Calculated properties

| Compound | Symmetry | Case | observed | Functional | Remark | Result |
|---|---|---|---|---|---|---|
| NaLi3PtO4 | Cm | Cm order with 58% unlike pairs | - | MS-PBEl | - | density of electronic states g(E) within roughly 0.4 eV on either side of the Fermi level 0.707 states/eV per atom |
| BeCdPb2As4 | I-4 | -2.4% uniaxial strain parallel to [110] | - | PET-OMAD-S (machine-learned potential) | - | strain energy Es 2.739 meV/atom; σ (uniaxial, tension positive) -1.323 GPa |
| Pu2Rh2In | P4/mbm | - | - | PBEsol+SOC | - | density of electronic states g(E) within roughly 0.2 eV on either side of the Fermi level 2.428 states/eV per atom; highest spin magnetic moment among all atomic sites 4.394 μB; maximum absolute site-resolved orbital moment m_orb 2.516 μB |
| YScAl4N6 | Pm | +2.4% uniaxial strain parallel to [001] | - | MACE-MPA-0 (machine-learned potential) | - | average volume per atom 10.8 Å³/atom |
| Fe2Pd5Ni2Si | P4/mmm | - | - | PBEsol | - | density 10.02 g/cm3; mean nearest-neighbor separation 2.574 Å; unit-cell parameter a 2.731 Å; c lattice constant 17.53 Å; average nearest-neighbor distance at the 12-coordinate Pd site 2.650 Å |
| CuCaAlSe3 | Cm | - | - | AM05 | - | electron effective mass 0.20 m₀ |
| Tl4Se5Te | I4/m | - | - | SevenNet-l3i5 (machine-learned potential) | without LO-TO splitting | highest-frequency Γ mode without LO–TO splitting 134 1/cm |
| Bi (bismuth) | Pnma | - | Bi (R-3m): volume 35.07 Å³/atom (78 K, diffraction) | PET-OMAD-S (machine-learned potential) | doubtful | average volume per atom 33.3 Å³/atom |
| ScPt5As | P4/mmm | - | - | PBEsol | - | enthalpy of formation -0.76 eV per atom |
| Ag4Ge2S4TeSe | Cm | +1% (001) biaxial strain | - | PBEsol | doubtful: the gap is so narrow that the bands may be inverted | reciprocal of the direction-averaged inverse hole effective mass 0.138 m₀ |
| MoCu2Al | P4/mmm | - | - | HSE06 | - | density of electronic states g(E) within roughly 0.2 eV on either side of the Fermi level 0.214 states/eV per atom; average Fermi velocity 8.189 10⁵ m/s; Hill-averaged shear modulus GH 86.13 GPa; E_Hill 221.5 GPa; elastic stiffness constant C11 281.6 GPa; elastic stiffness constant C12 111.8 GPa |
| TaWNiAl5 | Pmm2 | - | - | r2SCAN | - | density 7.897 g/cm3; mean nearest-neighbor separation 2.631 Å; unit-cell parameter a 3.691 Å; b lattice parameter 3.751 Å; c lattice constant 8.480 Å; average nearest-neighbor distance at the 12-coordinate W site 2.746 Å |